DFT results

[CAM-B3LYP] CdPb2S3 (Immm): theoretical lowest direct bandgap = 4.223 eV
[r2SCAN+rVV10] HgZn3Se2Te2 (P3m1), +3% uniaxial strain along [11-20] (remark: doubtful: the gap is so narrow that the bands may be crossed or inverted): theoretical lowest direct bandgap = 0.054 eV
[B3PW91] tristrontium aluminate (I4/mmm), biaxial ε_∥ = -0.8%, (001) plane: theoretical lowest direct bandgap = 4.064 eV; vs measured: unstrained Sr3Al2O6 (Pa-3): band gap = 6.3 eV
[r2SCAN+D3(BJ)] ordered Cd0.25Zn0.75Se (P3m1), in the unit cell of CdZn3S4: theoretical lowest direct bandgap = 1.877 eV; vs measured: Cd0.25Zn0.75Se (alloy, F-43m): band gap = 2.46 eV (film, 15 K, photoluminescence)
[PBEsol+D3(BJ)] AlBiO4 (Cmcm): theoretical lowest direct bandgap = 0.400 eV
[optPBE-vdW] MgHg2Zn3Se6 (P3m1) (remark: doubtful: the gap is so narrow that the bands may be crossed or inverted): theoretical lowest direct bandgap = 0.046 eV
[rSCAN] Sb2Se2Te (R3m), uniaxial strain ε = -1% along [0001]: theoretical lowest direct bandgap = 0.476 eV
[GLLB-SC] Mg2BeP2 (P3m1): theoretical lowest direct bandgap = 3.135 eV
[rVV10] AlSCl (P3m1), uniaxial strain ε = +1% along [1-100]: theoretical lowest direct bandgap = 3.486 eV
[N12-SX] InGaO3 (Pcca): theoretical lowest direct bandgap = 3.362 eV; vs measured: InGaO3 (β-Ga2O3 type, C2/m): band gap = 3.3 eV (approximate)
[DFT-HSE06] BaMg2PAs (P3m1): theoretical lowest direct bandgap = 2.435 eV
[PBE0+SOC] CaB2HfO6 (R-3c), -1.2% biaxial strain in the (0001) plane: theoretical lowest direct bandgap = 7.741 eV
[DFT-HSE06] Rb2Ag2TiSe4 (C222), in the unit cell of K2Ag2TiSe4: theoretical lowest direct bandgap = 2.434 eV
[DFT-HSE06] tetragonal barium molybdate(VI): theoretical lowest direct bandgap = 5.597 eV; vs measured: optical gap = 4.3 eV (scheelite, powder, solid-state synthesis at 900 C, crystallite size 154 nm, UV-Vis absorption)
[vdW-DF3-opt2] TiIrBi (F-43m), in the unit cell of TiCoBi: theoretical lowest direct bandgap = 1.784 eV
[DFT-HSE06] AgGaGeSe4 (I-4): theoretical lowest direct bandgap = 2.238 eV; vs measured: Ag0.5Ga0.5Ge0.5Se2 (alloy, I-42d): band gap = 2.01 eV (UV-Vis diffuse reflectance)
[HSE06+D3] InSiTe3 (P-31m), +2.4% biaxial strain in the (0001) plane: theoretical lowest direct bandgap = 1.303 eV, strain energy per atom = 10.56 meV per atom, average in-plane normal stress (+ tensile, − compressive) = 2.176 GPa
[r2SCANh] Sr6Ca2N4Se (R3m), biaxial ε_∥ = +0.8%, (0001) plane: theoretical lowest direct bandgap = 0.928 eV
[evGW0@r2SCAN] B4CO4 (I-4): theoretical lowest direct bandgap = 8.360 eV
[r2SCAN+D3(BJ)] ordered MoS1.25Se0.75 (P3m1): theoretical lowest direct bandgap = 0.584 eV
[GW (G₀W₀@HSE06)] magnesium selenide (P4_2/mnm): theoretical lowest direct bandgap = 4.560 eV; vs measured: MgSe (zinc blende, F-43m): band gap = 4.05 eV (300 K)
[HISS] HgMg5S4Te2 (R3): theoretical lowest direct bandgap = 2.683 eV, directional harmonic mean hole mass ⟨1/m_h*⟩⁻¹ = 0.860 mₑ, polycrystalline shear modulus in the Voigt-Reuss-Hill approximation = 17.86 GPa, polycrystalline Young's modulus (Hill) = 48.01 GPa, single-crystal elastic constant C11 = 77.39 GPa, single-crystal elastic constant C12 = 41.94 GPa
[DFT-PBEsol] Sc3InN4 (Pmmm): theoretical lowest direct bandgap = 0.656 eV
[DFT-HSE06] ordered MgP0.5As1.5 (Cmc2_1): theoretical lowest direct bandgap = 1.544 eV, directional harmonic mean hole mass ⟨1/m_h*⟩⁻¹ = 0.248 mₑ